Crystal & Symmetry & Theory & Remark & Result & expt. \\
\hline
CsVO$_3$ & Pbcm & PBE+U & it relaxed far from the starting structure & lattice constant a 5.962 Å; lattice constant b 13.416 Å; lattice constant c 5.741 Å & a = 5.393, b = 12.249, c = 5.786 Å (diffraction, on the paper's own axes) \\
LiSn$_2$As$_2$ & R$\bar{3}$m & r²SCANh & - & lattice constant a 3.974 Å; lattice constant c 26.144 Å & - \\
FeB-type ZrSi & - & HSE06+D3 & - & lattice constant a 6.864 Å; lattice constant b 3.736 Å; lattice constant c 5.222 Å & a = 6.968, b = 3.778, c = 5.291 Å (diffraction, on the paper's own axes) \\
rutile MnF$_2$ & P4$_2$/mnm & r²SCAN0 & - & lattice constant a 4.854 Å; lattice constant c 3.291 Å & a = 4.885 Å (rutile, 298 K, X-ray diffraction) \\